formula  space group  case  functional  remark  result  experiment
Ag2CuAl  P3m1, No. 156  uniaxially strained by +1.6% along [11-20]  PBE+D3  doubtful  avg. Fermi velocity vF 9.255 10⁵ m/s  -
Li4AlGa3O8  P-3m1  -  DFT (PBE)  -  average volume per atom 10.9 A^3/atom  -
β-quartz SiO2  -  under uniaxial strain of +4.5% in the [1-100] direction, other dimensions fixed  HSE06 hybrid DFT  -  calculated minimum direct energy gap 7.307 eV  unstrained SiO2 (P42/mnm): optical gap 8.75 eV (single crystal, 290 K, optical absorption threshold)
Cd2InVO6  C2/m, No. 12  uniaxially strained by +1% along [001]  DFT-LDA  -  calculated bandgap energy 1.06 eV  -
CuGaCr2Se6  R3, No. 146  uniaxially strained by +1% along [0001]  DFT (PBEsol)  -  magnetic moment 0.43 μB per atom  -
ordered Ga0.5Al1.5O3  R3, No. 146  -  HSE06@PBE  -  calculated bandgap energy 6.66 eV  Ga0.5Al1.5O3 (alloy, R-3c): band gap 7.88 eV (film, XPS energy-loss onset)
Ru  Fm-3m  at 4 GPa  DFT (PBEsol)  doubtful  avg. Fermi velocity vF 7.028 10⁵ m/s  -
Cu4AlGa3O8  P-3m1  -  DFT (PBEsol)  -  average volume per atom 10.7 A^3/atom  -